Computed values

Calculations on yttrium indium aluminum sulfide (Y2InAlS6) in R3 with r²SCAN yield a V/N of 22 Å³/atom.
With LDA, we obtain for YLuNi2Sb2 in P-4m2 a V/N of 20 Å³/atom.
Calculations on tungsten carbide (WC) in P2_1/m with HSE yield a V/N of 11 Å³/atom. Experimentally, WC (P-6m2) has a volume of 10.38 Å³/atom (diffraction).
With Hartree-Fock+SOC, we obtain for BeCd3Te3Se in R3m a V/N of 33 Å³/atom.
Calculations on Pb2Hg4Se3S3 in P1 (biaxial ε_∥ = +3%, (001) plane) with PET-OMAD-S (machine-learned potential) yield a V/N of 30 Å³/atom.
With PET-OMat-S (machine-learned potential), we obtain for ordered Sn0.625Si0.375 in P-43m a V/N of 30 Å³/atom.
With MACE-MPA-0 (machine-learned potential), we obtain for ε-Bi2O3 (remark: doubtful: it relaxed to a cell whose proportions differ from the given one's by over 8%) a V/N of 21 Å³/atom. In experiments on it, the volume is 17.62 Å³/atom (293 K, diffraction).
With r²SCAN, we obtain for the Pd-Au-Ag-In compound PdAuAgIn in P4_2/mmc a V/N of 17 Å³/atom.
Calculations on the Ag-Ga-Al compound AgGa2Al5 in Fmmm with PET-MAD-S 1.6 (machine-learned potential) yield a V/N of 16 Å³/atom.
Calculations on Ag2CO3 in P2_1/m (biaxial ε_∥ = +0.75%, (010) plane) with HSE yield a V/N of 14 Å³/atom. Experiment gives unstrained Ag2CO3 (P21/m) a volume of 12.57 Å³/atom (diffraction).
Calculations on CaLa2PtAl3Ge2 in Amm2 with r²SCAN+SOC yield a V/N of 22 Å³/atom.
Calculations on ordered Sn0.6Si0.3Ge0.1 in R3m (+0.5% strain applied along the [11-20] axis) with r²SCAN yield a V/N of 29 Å³/atom.
With GGA-PBEsol, we obtain for calcium bismuth oxide (CaBi2O6) in P-31m (biaxial ε_∥ = +1%, (0001) plane) a V/N of 15 Å³/atom.
With r²SCAN, we obtain for the La-Au compound LaAu5 in P4/mmm a V/N of 21 Å³/atom.
With r²SCAN, we obtain for cesium potassium iridium bromide (Cs2KIrBr6) in Fm-3m a V/N of 35 Å³/atom.
Calculations on chalcopyrite LiInTe2 (biaxial ε_∥ = +2.4%, (110) plane) with GGA-PBEsol yield a V/N of 33 Å³/atom.
Calculations on ZrCuSn in P63mc (+1.5% biaxial strain in the (0001) plane) with GGA-PBEsol yield a V/N of 19 Å³/atom.
Calculations on Ta2Ti2GeSi in P4mm with LDA yield a V/N of 15 Å³/atom.
With HISS, we obtain for iron iridium rhodium germanide (FeIrRhGe) in F-43m a V/N of 13 Å³/atom.
Calculations on ordered Mg0.2Cd0.8O in I-4 (-1.5% strain applied along the [001] axis) with HSE yield a V/N of 15 Å³/atom.
Calculations on β-Y2NCl3 in C2/m with MS1 yield a V/N of 24 Å³/atom. When it is measured, the volume is 21.86 Å³/atom (diffraction).
With M06-SX, we obtain for RhSn2 in Fm-3m a V/N of 21 Å³/atom. Experiment gives RhSn2 (I4/mcm) a volume of 19.25 Å³/atom (diffraction).
With PET-OMAD-S (machine-learned potential), we obtain for lanthanum aluminum silicide (LaAlSi) in I4_1md a V/N of 22 Å³/atom.
Calculations on manganese oxide (MnO) in Cmc2_1 with GGA-PBEsol yield a V/N of 12 Å³/atom. Experimentally, MnO (Fm-3m) has a volume of 10.98 Å³/atom (diffraction).
Calculations on titanium tin nitride (Ti2SnN) in R-3m with HISS yield a V/N of 14 Å³/atom.
With vdW-DF-C09, we obtain for the Sc-Ag-Zn compound ScAg2Zn3 in P6/mmm a V/N of 17 Å³/atom.
Calculations on scandium zirconium nitride (ScZr2N3) in P-3m1 with GGA-PBEsol yield a V/N of 12 Å³/atom.
With PET-MAD-S 1.6 (machine-learned potential), we obtain for ordered Mo0.25W0.75O3 in Pm (biaxial ε_∥ = +1.6%, (001) plane) a V/N of 14 Å³/atom.
Calculations on the Y-Lu-Al compound YLuAl2 in P4/mmm with LDA yield a V/N of 21 Å³/atom.
Calculations on calcium cobalt silicide (CaCo2Si2) in I4/mmm (biaxial ε_∥ = -1.2%, (001) plane) with r²SCAN yield a V/N of 15 Å³/atom.
With MACE-MPA-0 (machine-learned potential), we obtain for lanthanum tin nitride (LaSnN) in P4/nmm a V/N of 29 Å³/atom.
Calculations on SrGe2Te3 in P-3m1 with rev-vdW-DF2 yield a V/N of 31 Å³/atom.